{"formula": "Zn6IrEuBa", "sg": "P3m1, No. 156", "xc": "LDA+U", "calculated bandgap [eV]": 0.00}
{"formula": "Cr2MoGe", "sg": "Ama2, No. 40", "case": "-3% biaxial strain in the (010) plane", "xc": "r2SCAN meta-GGA", "density of electronic states g(E) within roughly 0.2 eV on either side of the Fermi level [states/eV per atom]": 0.626, "average in-plane stress (tensile positive) [GPa]": -15.29}
{"formula": "ErP", "sg": "Fm-3m", "case": "+2.4% biaxial strain in the (110) plane", "xc": "DFT (PBEsol)", "remark": "not the ground state", "theoretical density [g/cm3]": 7.452, "nearest-neighbor distance averaged over all atoms [Å]": 2.788, "smallest first-neighbour distance of erbium [Å]": 2.788, "maximum first-shell Er–neighbour separation r_max [Å]": 2.844, "out-of-plane strain normal to (110) [%]": -1.708, "lab value": "unstrained ErP (Fm-3m): density 7.472 g/cm³ (X-ray)"}
{"formula": "C28H22O2S4", "sg": "P21/c, No. 14", "case": "at 0.5 GPa", "xc": "rVV10", "remark": "doubtful: two programs disagree under rVV10", "effective mass of electrons [mₑ]": 2.57}
{"formula": "RuY", "sg": "P63/mmc, No. 194", "xc": "PET-OMat-S (machine-learned potential)", "lowest Γ-point phonon frequency excluding acoustic modes (imaginary reported as negative) [cm-1]": 94.32}
{"formula": "1T-PtS2", "case": "+4.5% shear strain between [11-20] and [0001]", "xc": "optB86b-vdW", "calculated bandgap [eV]": 0.55, "lab value": "unstrained PtS2 (P-3m1): band gap 0.7 eV (powder, quoted from Hulliger)"}
{"formula": "NiSr3As2O9", "sg": "P-3m1, No. 164", "case": "on the lattice of Sr3NiSb2O9", "xc": "r2SCAN meta-GGA", "nearest-neighbor distance averaged over all atoms [Å]": 2.066, "average As-site bond length (6 nearest neighbors) [Å]": 1.929}
{"formula": "CaTiS3", "sg": "Pm-3m", "xc": "DFT-LDA", "density of electronic states g(E) within roughly 0.2 eV on either side of the Fermi level [states/eV per atom]": 0.317, "polycrystalline shear modulus in the Voigt-Reuss-Hill approximation [GPa]": 31.91, "isotropic Young's modulus in the Voigt–Reuss–Hill (VRH) scheme [GPa]": 85.30, "elastic modulus C11 [GPa]": 147.8, "elastic modulus C12 [GPa]": 56.64, "elastic modulus C44 [GPa]": 25.04}
{"formula": "Sn2LiCl5", "sg": "P1, No. 1", "case": "+1% biaxial strain in the (001) plane", "xc": "DFT (PBEsol)", "maximum first-shell Cl–neighbour separation r_max [Å]": 3.095, "out-of-plane strain normal to (001) [%]": -0.398}
{"formula": "ZrSSe", "sg": "P63mc", "case": "on the lattice of SnSSe", "xc": "r2SCAN+rVV10", "bulk modulus [GPa]": 35}
{"formula": "PbSi6CGe6", "sg": "Cm, No. 8", "case": "+0.5% biaxial strain in the (001) plane", "xc": "HSE06 hybrid DFT", "calculated bandgap [eV]": 0.00}
{"formula": "Ag3CuZn", "sg": "Cm, No. 8", "case": "on the lattice of ZnAuAg3", "xc": "r2SCAN meta-GGA", "density of electronic states g(E) within roughly 0.4 eV on either side of the Fermi level [states/eV per atom]": 0.274}
{"formula": "AlCdAuTe3", "sg": "Cm, No. 8", "xc": "PET-MAD-S 1.6 (machine-learned potential)", "bulk modulus [GPa]": 46}
{"formula": "SnRu6Cr", "sg": "P4/mmm, No. 123", "xc": "BLYP+SOC", "calculated bandgap [eV]": 0.00}
{"formula": "Bi3NaCs", "sg": "Fmmm, No. 69", "xc": "r2SCAN meta-GGA", "cell volume per atom [Å3/atom]": 42.9}
{"formula": "Ca3HfTiO7", "sg": "I4mm", "case": "at 12 GPa", "xc": "DD-PBE0", "calculated smallest direct gap [eV]": 4.136}
{"formula": "Mn2La2O5", "sg": "Pbam, No. 55", "xc": "DFT (PBEsol)", "cell volume per atom [Å3/atom]": 12.1}
{"formula": "Mn3Fe4Co", "sg": "P2/m", "xc": "r2SCAN meta-GGA", "remark": "doubtful", "total magnetic moment per atom [μB/atom]": 1.79}
{"formula": "TiZr2TaN2", "sg": "Amm2, No. 38", "xc": "WC", "heat of formation [eV per atom]": -1.29}
{"formula": "YNaPo2", "sg": "R-3m, No. 166", "xc": "DFT (PBEsol)", "polycrystalline shear modulus in the Voigt-Reuss-Hill approximation [GPa]": 16.74, "isotropic Young's modulus in the Voigt–Reuss–Hill (VRH) scheme [GPa]": 42.10, "elastic modulus C11 [GPa]": 59.06, "elastic modulus C12 [GPa]": 17.00, "elastic modulus C13 [GPa]": 18.15}
{"formula": "TiMnCu2S4", "sg": "Fmm2, No. 42", "case": "on the lattice of Cu2MnZrS4", "xc": "SevenNet-0+D3(BJ) (machine-learned potential)", "bulk modulus [GPa]": 60}
{"formula": "Ta2FeCu", "sg": "P4/mmm", "xc": "AM05", "cell volume per atom [Å3/atom]": 14.2}
{"formula": "W3VHf2", "sg": "P4/mmm, No. 123", "xc": "DFT (PBEsol)", "elastic modulus C33 [GPa]": 273.2, "elastic modulus C44 [GPa]": 47.76, "Hill-averaged Poisson ratio": 0.385, "v_L (polycrystal) [km s⁻¹]": 4.104, "polycrystalline shear wave velocity [km s⁻¹]": 1.773, "Debye temperature (elastic) [K]": 233.4}
{"formula": "Mg6Cd2S5Te3", "sg": "P3m1, No. 156", "xc": "HSE06 hybrid DFT", "calculated smallest direct gap [eV]": 1.381, "harmonic mean of the directional hole effective masses [mₑ]": 0.379}
{"formula": "TaPt6Ga", "sg": "P4/mmm", "xc": "r2SCAN meta-GGA", "density of electronic states g(E) within roughly 0.2 eV on either side of the Fermi level [states/eV per atom]": 0.194, "polycrystalline shear modulus in the Voigt-Reuss-Hill approximation [GPa]": 94.36, "isotropic Young's modulus in the Voigt–Reuss–Hill (VRH) scheme [GPa]": 251.9, "elastic modulus C11 [GPa]": 359.3, "elastic modulus C12 [GPa]": 207.8, "elastic modulus C13 [GPa]": 202.1}
{"formula": "NaMnAs", "sg": "P4/nmm", "case": "at 4.5 GPa", "xc": "HSE06 hybrid DFT", "remark": "doubtful: it relaxed to a cell whose proportions differ from the given one's by over 8%", "elastic modulus C13 [GPa]": 36.18, "elastic modulus C33 [GPa]": 98.55, "elastic modulus C44 [GPa]": 19.20, "largest atomic spin magnetic moment [Bohr magnetons]": 4.503, "Hill-averaged Poisson ratio": 0.294, "v_L (polycrystal) [km s⁻¹]": 4.564, "lab value": "NaMnAs (PbFCl type, P4/nmm) at ambient pressure: ordered moment 4.01 μB (for Mn, extrapolated to 0 K)"}
{"formula": "SnMgCs2S4", "sg": "I-42m, No. 121", "xc": "PET-MAD-S 1.6 (machine-learned potential)", "lowest Γ-point phonon frequency excluding acoustic modes (imaginary reported as negative) [cm-1]": 43.79}
{"formula": "HNiSe2", "sg": "Pmn21", "xc": "r2SCAN+rVV10", "theoretical density [g/cm3]": 5.371, "nearest-neighbor distance averaged over all atoms [Å]": 1.918, "length of lattice vector a [Å]": 3.476, "lattice parameter c [Å]": 5.077, "average distance from the Se site to its first coordination shell [Å]": 2.259}
{"formula": "C10H14N4NiO10", "sg": "P-1, No. 2", "case": "at 2 GPa", "xc": "r2SCAN+rVV10", "effective mass of electrons [mₑ]": 5.62}
{"formula": "C4H3N3", "sg": "Pc, No. 7", "case": "at 3 GPa", "xc": "RS-DDH", "calculated bandgap [eV]": 6.59}
{"formula": "SnHg5Se5Te", "sg": "Pmm2, No. 25", "xc": "HSE06 hybrid DFT", "calculated bandgap [eV]": 0.00}
{"formula": "SnCdCu2Se4", "sg": "Pmm2, No. 25", "xc": "r2SCAN meta-GGA", "density of electronic states g(E) within roughly 0.2 eV on either side of the Fermi level [states/eV per atom]": 0.066}